Calculated properties

Formula, Symmetry, System, Functional, Remark, Volume [A^3/atom], measured
RhFeCoSi, F4̄3m, -, MACE-MPA-0 (machine-learned potential), -, 12.2, -
PdLi₃, Pm3̄m, -, GGA-PBE, -, 14.8, PdLi3 (Fm-3m): volume = 14.80 Å³/atom (diffraction)
Zr6CN5, P2/m, +1.2% uniaxial strain along [100], PET-OMat-S (machine-learned potential), -, 12.4, -
W₇Mo, C2/m, uniaxial [010] strain of +1.6%, EAM (force field), -, 16.0, -
PdFe₃, C2/m, -, GGA-PBE, not the ground state, 12.5, PdFe3 (Pm-3m): volume = 13.91 Å³/atom (diffraction)
B2 AlNi, Pm3̄m, -, optB88-vdW, -, 12.0, volume = 11.96 Å³/atom (diffraction)
CuZr₂, C2/m, -, EAM (force field), -, 19.5, CuZr2 (I4/mmm): volume = 19.33 Å³/atom (diffraction)
MoCrC2, P-3m1, -, DFT-LDA, -, 9.1, -
GeSc2Te4, I-4m2, -, GGA-PBE, -, 29.5, -
Sn₃Ge₅, P3m1, uniaxial [112̄0] strain of +1.5%, GGA-PBEsol, -, 27.3, -
GeSnO₄, Cmmm, -, DFT-LDA, -, 10.5, -
In₃GaSb₂P₂, Cmm2, -, PET-OMAD-S (machine-learned potential), -, 28.2, -
Cs₂Pb₂Cl₃Br₃, P4̄m2, (001) in-plane biaxial strain of +1%, PET-OMAD-S (machine-learned potential), -, 38.7, -
GeSi₄C₄Sn, P3m1, -, r²SCAN, -, 13.2, -
TbAu₂In, Fm3̄m, -, SevenNet-l3i5 (machine-learned potential), -, 21.6, volume = 20.65 Å³/atom (diffraction)
YSi₂NbO₈, I4̄m2, -, GGA-PBE, -, 11.3, -
CaCu₂P₂, I4/mmm, -, PBE+D3(BJ), -, 15.2, -
CuSbSe2, P3m1, -, PET-OMAD-S (machine-learned potential), -, 24.8, -
GeTiO₂Se, Pmm2, -, revTPSS, -, 15.5, -
InAlO3, R3m, -, GGA-PBEsol, -, 10.9, -
TlGaSeTe, R3m, -, r2SCAN+D3(BJ), -, 30.1, -
rutile TiO2, P42/mnm, -2% uniaxial strain along [001], Buckingham (force field), -, 10.0, unstrained TiO2 (P42/mnm): volume = 10.41 Å³/atom (diffraction)
Si₃GeSn₂, F222, -, MACE-MPA-0 (machine-learned potential), -, 20.3, -
HfWO₄, Pc, uniaxial [001] strain of +2%, PET-OMat-S (machine-learned potential), -, 11.7, -
Cd₂SnSiO₆, R3, (101̄0) in-plane biaxial strain of -1.2%, GGA-PBEsol, -, 11.5, -
TlAuNSb, R3m, at 3 GPa, GGA-PBEsol, -, 20.8, -
NiMo, P4/mmm, -, GGA-PBE, -, 13.2, -
Na3H6VO7, R3, -, GGA-PBE, -, 9.8, -
w-boron arsenide, -, (0001) in-plane biaxial strain of -1.2%, GGA-PBE, -, 13.7, unstrained BAs (F-43m): volume = 13.63 Å³/atom (diffraction)
AlTaO4, Cmc21, -, r²SCAN, -, 11.9, AlTaO4 (C2/m): volume = 11.73 Å³/atom (diffraction)
Mn2P2S3Se3, R3, -, rev-vdW-DF2, -, 21.4, -
CaPbTi₂O₆, P4mm, at 10 GPa, GGA-PBE, -, 11.6, -